According to r²SCAN+rVV10, MoAs2O6 in Fmm2 has a mean atomic volume of 13.4 Å³/atom.
At the HSE06 level, triclinic Y₁₅Ag₁₆ScSe₃₂ in P1 shows a mean atomic volume of 24.9 Å³/atom.
At the r2SCAN level, Zr2TaC3 in I4/mmm shows a mean atomic volume of 12.3 Å³/atom.
At the r2SCAN level, tetragonal Ba₂Gd₂O₅ in P4mm shows a mean atomic volume of 18.9 Å³/atom.
According to r2SCAN, cubic Ga₄As₃N in P4̄3m has a mean atomic volume of 19.4 Å³/atom.
According to r2SCAN, hexagonal Ca₅Mg in P6̄2m has a mean atomic volume of 39.0 Å³/atom.
At the r2SCAN level, chalcopyrite ZnGeSb₂ shows a mean atomic volume of 28.5 Å³/atom.
When Na3Sr3GaAs4 (P63mc) is measured, the volume is 27.33 Å³/atom (diffraction). At the r2SCAN level, hexagonal Na₃Sr₃GaAs₄ in P6₃mc shows a mean atomic volume of 27.4 Å³/atom.
At the r²SCAN+rVV10 level, orthorhombic TaTe₅ in Cmcm shows a mean atomic volume of 31.5 Å³/atom.
At the r²SCAN+rVV10 level, hexagonal Ti₄PbC₃ in P6₃/mmc shows a mean atomic volume of 12.7 Å³/atom.
According to r2SCAN, Gd2O2(CO3) in Cmcm has a mean atomic volume of 12.7 Å³/atom.
According to HSE06+D3, orthorhombic Sc₃BO₆ in Cmc2₁ has a mean atomic volume of 9.8 Å³/atom.
At the r²SCAN+rVV10 level, tetragonal SrInBi in P4/nmm shows a mean atomic volume of 36.0 Å³/atom.
According to r²SCANh, triclinic Bi₇In₉O₂₄ in P1 (spin-unpolarized) has a mean atomic volume of 13.7 Å³/atom.
According to r²SCAN+rVV10, tetragonal Pd₂Au₃In₃ in P4/mmm has a mean atomic volume of 17.7 Å³/atom.
According to r²SCAN+U, triclinic Sr₂₃Ni₂₄VO₇₂ in P1 has a mean atomic volume of 12.1 Å³/atom.
According to r2SCAN, ScTi3N in Pm-3m has a mean atomic volume of 15.4 Å³/atom.
At the r2SCAN level, hexagonal LaAg₂Al₃ in P6/mmm shows a mean atomic volume of 19.9 Å³/atom.
At the HSE06 level, Au2GaBS4 in I-4 shows a mean atomic volume of 18.5 Å³/atom.
Experimentally, Sr3TeO6 (P-1) has a volume of 14.36 Å³/atom (296 K, diffraction). At the r2SCAN level, rhombohedral Sr₃TeO₆ in R3̄ shows a mean atomic volume of 16.2 Å³/atom.
At the r2SCAN level, orthorhombic YCoNi₄ in Cmmm shows a mean atomic volume of 13.4 Å³/atom.
At the r2SCAN level, cubic YCu₆O₈I in Fm3̄m shows a mean atomic volume of 12.3 Å³/atom.
At the r2SCAN level, hexagonal CaPd₂In in P6₃/mmc shows a mean atomic volume of 20.6 Å³/atom.
According to r2SCAN, Fe7Ga in I4/mmm has a mean atomic volume of 11.9 Å³/atom.